HfTiV<sub>2</sub>Ge<sub>2</sub> [I4mm, No. 107], Nb<sub>V</sub>, 1 out of 10 / DFT-HSE06 / density of states within about 0.4 eV of the Fermi level: 0.412 states/eV per atom
Ba<sub>2</sub>CaPt<sub>7</sub>Al<sub>2</sub> [R-3m, No. 166], Va<sub>Al</sub><sup>0</sup>, 48-atom supercell / DFT-PBEsol (remark: doubtful: it relaxed to a cell whose proportions differ from the given one's by over 8%) / density of states within about 0.4 eV of the Fermi level: 0.406 states/eV per atom
Co<sub>4</sub>Ga<sub>3</sub>Ge [R3, No. 146], Si<sub>Ge</sub>, 1 out of 4 / r²SCAN+rVV10 / density of states within about 0.4 eV of the Fermi level: 0.571 states/eV per atom / spin polarisation near the Fermi level: -48.72 % / net spin moment of the cell: 13.02 μB / largest spin moment on one atom: 1.175 μB
ordered Zr<sub>1.5</sub>Ti<sub>1.5</sub>Ir [R32, No. 155] / AM05 / density of states within about 0.4 eV of the Fermi level: 1.225 states/eV per atom
Ti<sub>3</sub>NbGe<sub>8</sub> [C222, No. 21] / optB88-vdW / density of states within about 0.4 eV of the Fermi level: 0.342 states/eV per atom
HfZnGa<sub>2</sub> [P4/mmm, No. 123], Va<sub>Hf</sub><sup>0</sup>, 32-atom supercell / DFT-r2SCAN / density of states within about 0.4 eV of the Fermi level: 0.280 states/eV per atom
CeRu2P2 [I4/mmm], S substituting for P, 1 in 10 / DFT-PBEsol / density of states within about 0.4 eV of the Fermi level: 1.489 states/eV per atom
B19 TiAu [Pmma] / DFT-r2SCAN / density of states within about 0.4 eV of the Fermi level: 0.751 states/eV per atom / spin polarisation near the Fermi level: 19.02 % / largest spin moment on one atom: 0.974 μB; vs experiment: ordered moment = 0.15 μB (orthorhombic Pmma, for Ti, neutron diffraction)